Computed values

Formula & Symmetry & Case & Theory & Remark & Result & observed \\
\hline
orthorhombic FeAs₂ (iron arsenide) & Pnnm & substitutional manganese on the iron site, 1/8 substitution & PBEsol & - & lattice constant a 5.259 Å; lattice constant b 5.929 Å; lattice constant c 2.838 Å; mean distance from the doped site to its 6 nearest neighbours 2.366 Å; change in volume per atom 0.587 % & - \\
rhombohedral ordered Ga₀.₅Al₀.₅P & R3m & substitutional carbon on the phosphorus site (next to 1 Al and 3 Ga), 1/14 substitution & PBEsol & - & substitution energy 2.78 eV & - \\
WMo3STe7 & P3m1 & neutral Mo vacancy (site 3 of 3), 36-atom cell & PBE & - & net spin moment of the cell 0.000 μB; largest spin moment on one atom 0.000 μB & - \\
monoclinic ordered NbAs₀.₇₅P₀.₂₅ & Cm & - & PBEsol & - & density of states within about 0.2 eV of the Fermi level 0.157 states/eV per atom & - \\
triclinic Hf₄TiSnS₁₂ (hafnium titanium tin sulfide) & P1̄ & two-dimensional (2D) nanosheet, 1L nanosheet & rev-vdW-DF2 & - & cleavage energy 0.32 J/m2 & - \\
orthorhombic intermetallic Ag₃In & Cmmm & neutral silver interstitial, In-rich chemical potentials, 32 atoms per supercell, biaxial ε∥ = +0.5% in (110) & r2SCAN & doubtful: it includes the strain energy of another functional's geometry & defect formation energy 2.80 eV & - \\
trigonal HgZnSeTe & P3m1 & - & PBEsol & without LO-TO splitting & top optical phonon 207 cm-1 & - \\
(100) tetragonal ordered In₀.₈Al₀.₂As surface & I4̄m2 & 4.3 Å thick film & PBEsol & - & surface energy 0.50 J/m2 & - \\
monoclinic ZrSnS₄ (zirconium tin sulfide) & P2/m & - & r2SCAN+D3(BJ) & doubtful: the gap is so narrow that the bands may be inverted & hole mass (harmonic mean over directions) 0.642 m_e & - \\
monoclinic WMo₂S₆ (tungsten molybdenum sulfide) & Cm & substitutional bismuth on the molybdenum site (site 2 of 2), 1/6 substitution & PBE+D3(BJ) & - & lattice constant a 12.01 Å; lattice constant b 3.254 Å; lattice constant c 9.566 Å; mean distance from the doped site to its 6 nearest neighbours 2.661 Å; change in volume per atom 5.054 % & - \\
trigonal Ge₅Si₇ & P3m1 & - & r2SCAN & - & energy of formation 0.03 eV/atom & - \\
monoclinic ordered W₀.₅Mo₀.₅Te₂ & C2/m & two-dimensional (2D) nanosheet, 1L nanosheet & rev-vdW-DF2 & - & ionization energy 5.00 eV & - \\
trigonal InGa₃Te₂S₂ & P3m1 & - & HSE06@PBE & - & calculated widest gap near the Fermi level 0.455 eV; calculated gap between filled and empty levels 0.455 eV & - \\
(112̄0) trigonal ordered Cd₀.₅Zn₀.₅O surface & P3m1 & 8.4 Å thick film & PBEsol & - & mean distance to the nearest neighbour 1.976 Å; distance between the film's outermost nuclei 7.126 Å; shortest distance between two atoms 1.859 Å & - \\
rhombohedral Mg₂CdZnS₄ (magnesium cadmium zinc sulfide) & R3m & substitutional bromine on the sulfur site (next to 3 Mg and 1 Zn), 1/16 substitution & SCAN & doubtful: it includes the strain energy of another functional's geometry & substitution energy 1.98 eV & - \\
(001) rock-salt ScN surface & - & 4.5 Å thick film & PBE & - & electron affinity 2.83 eV & - \\
wurtzite AlSb & P63mc & (11-20) surface, 13.1 Å film & PBEsol & - & ionization energy 4.93 eV & AlSb (F-43m): ionisation energy = 5.2 eV \\
rock-salt ZrN & Fm3̄m & neutral missing zirconium atom, 54-atom simulation cell & AM05 & - & density of states within about 0.4 eV of the Fermi level 0.282 states/eV per atom & - \\
SnPtS4 & P2/m & - & PW91 & - & mean electron mass 0.48 m_e & - \\
rhombohedral SrCaBrCl₃ & R3m & - & rev-vdW-DF2 & - & hole mass (harmonic mean over directions) 1.034 m_e & - \\
(100) monoclinic intermetallic PtNi₃ surface & C2/m & 12.7 Å thick film & r2SCAN & doubtful: it includes the strain energy of another functional's geometry & surface energy 1.90 J/m2 & - \\
sinoite (Si₂N₂O) & - & - & r2SCAN & - & volume 11.9 Å³/atom & volume = 11.76 Å³/atom (diffraction) \\
ordered As₂Te₀.₅Se₂.₅ & - & two-dimensional (2D) nanosheet & RPBE+D3 & doubtful: it includes the strain energy of another functional's geometry & energy of mixing from As2Se3 and As2Te3 as such sheets 4.698 meV/atom & - \\
(112̄0) rhombohedral Ga₂Al₂Sb₃As surface & R3m & 4.3 Å thick film & PBE & - & surface energy 0.39 J/m2 & - \\